{"compound": "SnSiO4", "space_group": "Cmmm", "system": "(010) surface, 6.4 Å film", "method": "DFT (PBEsol)", "conduction band minimum below the vacuum level [eV]": 5.9}
{"compound": "Br5 I3 Mg4", "system": "2D slab", "method": "HSE06@PBE", "conduction band minimum below the vacuum level [eV]": 1.9}
{"compound": "Cr1 Ge1 Te3", "space_group": "R-3", "system": "2D slab, N = 2 layers", "method": "r2SCAN meta-GGA", "conduction band minimum below the vacuum level [eV]": 4.6}
{"compound": "Cd2 Hg1 S2 Se1(010) surface", "space_group": "Cm", "system": "4.1 Å thin film", "method": "HSE06@PBE", "conduction band minimum below the vacuum level [eV]": 3.8}
{"compound": "wurtzite AlP", "space_group": "P63mc", "system": "(11-20) surface, 11.7 Å film", "method": "DFT-LDA", "conduction band minimum below the vacuum level [eV]": 4.0}
{"compound": "Al2 Ga1 In1 Sb4(010) surface", "space_group": "Cm", "system": "4.4 Å thin film", "method": "r2SCAN meta-GGA", "conduction band minimum below the vacuum level [eV]": 3.7}
{"compound": "Al4 As5 Ga1(100) surface", "space_group": "Imm2", "system": "6.0 Å thin film", "method": "DFT (PBEsol)", "conduction band minimum below the vacuum level [eV]": 5.1}
{"compound": "O2 Zr1(100) surface", "space_group": "P4₂/nmc", "system": "9.1 Å thin film", "method": "DFT (PBE)", "conduction band minimum below the vacuum level [eV]": 2.2, "experiment": "O2 Zr1 (phase not stated): electron affinity = 2.07 eV"}
{"compound": "Cd1 Mn1 Te3 Zn1(010) surface", "space_group": "Imm2", "system": "6.6 Å thin film", "method": "DFT (PBEsol)", "conduction band minimum below the vacuum level [eV]": 4.5}
{"compound": "Ba1 H2(100) surface", "space_group": "Pnma", "system": "9.9 Å thin film", "method": "WC", "conduction band minimum below the vacuum level [eV]": 2.1}
{"compound": "stishovite (SiO₂)", "space_group": "P4₂/mnm", "system": "(100) slab, 8.4 Å thin film", "method": "DFT (PBEsol)", "conduction band minimum below the vacuum level [eV]": 4.1, "experiment": "SiO2 (amorphous): electron affinity = 0.9 eV (298 K)"}
{"compound": "Ga2NAs", "space_group": "R3m", "system": "(11-20) surface, 3.6 Å film", "method": "DFT (PBE)", "conduction band minimum below the vacuum level [eV]": 3.1}
{"compound": "HgTe", "system": "(110) film, about 7 Å thick, with Se for the outermost Te", "method": "DFT-LDA", "conduction band minimum below the vacuum level [eV]": 4.9}
{"compound": "In2 S1 Se1", "space_group": "P6₃mc", "system": "2D slab, N = 2 layers", "method": "PBE+D3(BJ)", "remark": "doubtful", "conduction band minimum below the vacuum level [eV]": 4.8}
{"compound": "Bi1 Sb2 Sc1 Te6", "space_group": "Cm", "system": "2D slab, N = 2 layers", "method": "r²SCAN+rVV10", "remark": "doubtful", "conduction band minimum below the vacuum level [eV]": 5.2}
{"compound": "MgHg2S3", "space_group": "P3m1", "system": "(11-20) surface, 6.2 Å film", "method": "DFT (PBEsol)", "conduction band minimum below the vacuum level [eV]": 4.3}
{"compound": "zinc blende GaP(110) surface", "space_group": "F-43m", "system": "15.6 Å thin film", "method": "PBEsol+SOC", "conduction band minimum below the vacuum level [eV]": 4.2, "experiment": "electron affinity = 3.45 eV (single crystal, (110) face, cleaved surface, approximate preliminary value, photoemission)"}
{"compound": "Bi1 Nb1 O4(010) surface", "space_group": "P2/c", "system": "5.7 Å thin film", "method": "HSE06@PBE", "conduction band minimum below the vacuum level [eV]": 3.9}
{"compound": "TiPI", "space_group": "P3m1", "system": "sheet, 1 layer", "method": "PBE+D3(BJ)", "remark": "doubtful", "conduction band minimum below the vacuum level [eV]": 3.8}
{"compound": "2H-MoTe₂", "system": "2D slab, 1-layer", "method": "DFT-LDA", "conduction band minimum below the vacuum level [eV]": 3.9, "experiment": "MoTe2 (P63/mmc): electron affinity = 4.14 eV (film, 5.6 nm, UPS valence edge combined with the Tauc gap)"}
{"compound": "alpha-PtO₂", "space_group": "P-3m1", "system": "2D slab, N = 4 layers", "method": "rev-vdW-DF2", "conduction band minimum below the vacuum level [eV]": 5.9}
{"compound": "Ga1 In1 O4 Zn1(11-20) surface", "space_group": "R3m", "system": "5.0 Å thin film", "method": "DFT (PBE)", "conduction band minimum below the vacuum level [eV]": 4.7}
{"compound": "C3 Ga3 Sc1(11-20) surface", "space_group": "P-6m2", "system": "6.9 Å thin film", "method": "DFT-LDA", "conduction band minimum below the vacuum level [eV]": 3.7}
{"compound": "Al2 B1 In1 P4(11-20) surface", "space_group": "P3m1", "system": "3.8 Å thin film", "method": "PBEsol+D3", "conduction band minimum below the vacuum level [eV]": 3.9}